PET-OMAD-S (machine-learned potential) run on monoclinic HfS4Sn (space group #10) (remark: doubtful: it includes the strain energy of another functional's geometry) finished: E_f = -0.97 eV per atom
PET-OMat-S (machine-learned potential) run on Cu2OS (space group R-3m) finished: B0 = 132 GPa
AM05 run on monoclinic GeHfO4 (space group #4) finished: electron effective mass m* = 0.77 mₑ
optB86b-vdW run on trigonal GeO3Zn2 (space group #156) finished: orientationally averaged effective hole mass (harmonic average) = 2.416 mₑ
r2SCAN meta-GGA run on TiPtPd2Si4 (space group Pm), +6.75% shear strain between [010] and [001] (remark: doubtful: it relaxed to a cell whose proportions differ from the given one's by over 8%) finished: average DOS within approximately ±0.2 eV of the Fermi level = 0.469 states/eV per atom, strain energy per atom = 13.81 meV per atom, shear stress = 4.270 GPa
MACE-MPA-0 (machine-learned potential) run on ZrSe2, sheet, +2.4% uniaxial strain along a shortest lattice vector finished: lowest ω_opt(Γ) (< 0 if imaginary) = 111.2 cm-1
DFT (PBE) run on cubic BaTiO3 (space group Pm-3m) finished: atomic volume = 13.1 A^3/atom; vs experiment: volume 12.89 Å³/atom (diffraction)
PBE+D3(BJ) run on trigonal ordered In0.25Ga0.75Se0.5S0.5 (space group #156), +1.2% (0001) biaxial strain finished: atomic volume = 24.7 A^3/atom